CS14 (space group R-3m, no. 166) by LDA+SOC => calculated direct band gap 2.450 eV
BeMg4Se5 (space group I-4, no. 82) by HSE06 => calculated direct band gap 3.760 eV, harmonic average of the effective mass of holes over crystal directions 0.493 m0
W3Se4STe (space group Cm, no. 8) by HSE06+D3(BJ) => calculated direct band gap 1.986 eV
Zn2PN3 (space group Cmc21) by PBEsol => calculated direct band gap 3.353 eV
zinc-blende GaN (space group F-43m), +1.6% uniaxial strain along [110] by CAM-B3LYP => calculated direct band gap 5.956 eV, ΔE vs. the undeformed cell 2.778 meV atom⁻¹, longitudinal stress in uniaxial tension (+) or compression (−) 4.982 GPa [experiment: unstrained GaN (cubic, F-43m): band gap 3.3 eV]
SrBiCuS2Se (space group Cmcm, no. 63), on the lattice of SrYCuS2Se by SCAN0 => calculated direct band gap 3.245 eV
ordered BaAgBiSe1.5S1.5 (space group Pm, no. 6) by HSE06 => calculated direct band gap 1.768 eV
Li4Sr4Bi3Sb (space group I4mm) by DD-r²SCANH => calculated direct band gap 1.461 eV
zinc telluride, +1.12% shear strain between [110] and [001] by DD-PBE0 => calculated direct band gap 1.788 eV [experiment: unstrained ZnTe (F-43m): band gap 2.26 eV]
ZnWN2 (space group P6_3mc, no. 186), at 5 GPa by HSE06 (remark: doubtful) => calculated direct band gap 2.017 eV
indium beta-alumina (InAl11O17), +2% biaxial strain in the (10-10) plane by HSE06 => calculated direct band gap 4.830 eV
ScGe2SbTe5 (space group P3m1, no. 156), +2% biaxial strain in the (0001) plane, other dimensions held by HSE06 => calculated direct band gap 0.749 eV
SbI2 (space group C2/m) by M06-SX => calculated direct band gap 1.267 eV
chalcopyrite CuBSe2 (space group I-42d), at 6 GPa by DD-RSH-CAM => calculated direct band gap 2.440 eV
C5H2BrI2N (space group P2_1/c, no. 14) by LDA => calculated direct band gap 2.685 eV
Pb5CdSe3Te3 (space group P3m1, no. 156), -4.5% biaxial strain in the (11-20) plane by HSE06 => calculated direct band gap 0.733 eV, harmonic average of the effective mass of holes over crystal directions 0.219 m0, mean in-plane normal stress in the tension-positive convention -4.143 GPa